formula	symmetry	case	method	remark	volume per atom [Å³ per atom]	lab value
SnOS	P4/nmm, no. 129	-	PBEsol+U	-	15.6	-
KLuAg8Sb4	C2/m, no. 12	pressurized to 3 GPa	DFT-PBE	-	21.7	-
Mn2ZrTiO6	R3	-	DFT (LDA)	-	10.7	-
MgZn5O6	Cm, no. 8	-	DFT-PBE	-	12.4	-
PbSiN2	P3m1, no. 156	-	PBE+D3(BJ)	-	15.0	-
WMo3Se8	Pmm2	+1.5% biaxial strain in the (010) plane	rev-vdW-DF2	-	21.0	-
ordered W0.75Mo0.25O3	P4, no. 75	(100) biaxial strain, ε = -3.6%	DFT-PBEsol	-	12.7	-
InS	R3m	at 1.5 GPa	PET-MAD-S 1.6+D3(BJ) (machine-learned potential)	-	25.1	InS (Pnnm) at ambient pressure: volume = 23.29 Å³/atom (diffraction)
HfN	P6_3mc, no. 186	-	DFT (LDA)	-	14.1	HfN (Fm-3m): volume = 11.53 Å³/atom (diffraction)
CoAgAlAs	Pm, no. 6	(001) biaxial strain, ε = -1.5%	DFT-PBE	-	15.4	-
Zn2FeSi	Fm-3m, no. 225	-	DFT-r2SCAN	not the ground state	13.5	-
CsKF2	P4/mmm	-	PET-MAD-S 1.6 (machine-learned potential)	-	23.7	-
TiSi	Cmmm	-1.5% biaxial strain in the (001) plane	DFT-PBE	-	14.3	-
B3AlN2As2	P3m1, no. 156	-	DFT-PBEsol	-	11.1	-
GeScSbSe4	I-4m2	-1.2% uniaxial strain along [001]	DFT-PBEsol	-	23.9	-
Cd3Cu3P4	P-42m, no. 111	pressurized to 8 GPa	PET-OMAD-S (machine-learned potential)	-	17.3	-
w-BN	P6_3mc, no. 186	-	PET-OMAD-S (machine-learned potential)	-	5.9	BN (F-43m): volume = 5.91 Å³/atom (diffraction)
ordered Cd0.5Hg0.5S	P3m1, no. 156	+2% axial strain in the [11-20] direction	DFT (LDA)	-	24.5	-
Na5Sr2As3	I4/mmm, no. 139	-	DFT-PBE	-	29.0	-
Hg2AsI	P3m1, no. 156	-	PET-OMat-S (machine-learned potential)	-	31.3	-
ordered Si0.5Ge0.5	Pmma, no. 51	-	PET-OMAD-S (machine-learned potential)	-	21.2	-
Pb2BiTaO6	P4/mmm, no. 123	-	DFT-PBEsol	-	15.2	-
WZ InP	-	-	DFT (LDA)	-	24.9	InP (F-43m): volume = 25.41 Å³/atom (diffraction)
CoZr3Ni2Si3	P3m1	-3% biaxial strain in the (0001) plane	DFT-PBE	-	16.5	-
fluorite TbO2	-	-	PET-OMat-S (machine-learned potential)	-	13.6	volume = 11.85 Å³/atom (diffraction)
ilmenite NiTiO3	R-3, no. 148	-	PET-OMat-S (machine-learned potential)	-	10.4	volume = 10.11 Å³/atom (diffraction)
Ga2B3N3P2	Cm, no. 8	-	DFT-PBE	-	10.5	-
V2OTeI2	P4mm, no. 99	-	rev-vdW-DF2	-	22.5	-
TaMoS2Se2	P3m1, no. 156	(0001) biaxial strain, ε = -2.25%	PBE+D3(BJ)	-	18.6	-
HfCo6Ge6	P6/mmm, no. 191	-	DFT-PBEsol	-	12.7	-
MnFe2Co2	Fmmm	-	MEAM (force field)	doubtful: it relaxed to a cell whose proportions differ from the given one's by over 8%	11.5	-
ordered Sn0.375Ge0.625	Cm, no. 8	-	LAK	-	29.2	-